Calculated properties

* HfZrSi2O8 [I-4m2, tetragonal], Al-on-Si substitution (site 1 of 2), 1 out of 6: PBEsol (remark: doubtful) total spin magnetic moment of the cell 0.482 μB, maximum local spin moment 0.043 μB
* wurtzite boron phosphide [P63mc, hexagonal], Si-on-P substitution, 1 out of 18: SevenNet-l3i5 (machine-learned potential) substitution energy E_sub 1.07 eV
* Ag4LiZn3 [Im-3m]: AM05 formation energy per atom -0.14 eV per atom
* titanium monosilicide(100) surface [Cmmm, orthorhombic], film thickness 7.2 Å: PBEsol (remark: doubtful) electronic density of states near the Fermi level (within about 0.2 eV) 0.690 states/eV per atom
* CdZn3O4 [P3m1, trigonal], neutral Zn monovacancy (site 1 of 3), cell size N_atoms = 32: PBEsol computed width of the largest electronic gap close to EF 0.295 eV, computed HOMO-LUMO gap 0.000 eV; vs expt.: CdZn3O4 (alloy, P63mc): band gap 2.46 eV (film, near-band-edge luminescence)
* lutetium scandate [P3m1, trigonal], Ti-on-Sc substitution, 1 out of 6: LDA total spin magnetic moment of the cell 0.999 μB, maximum local spin moment 0.724 μB
* InGa4As5(100) surface [I-4, tetragonal], film thickness 4.6 Å: PBEsol E_surf 1.00 J/m^2
* CuPt-ordered GaAlAs2 [R3m], (11-20) surface, 12.0 Å film: PBEsol ionization potential (IP) 5.15 eV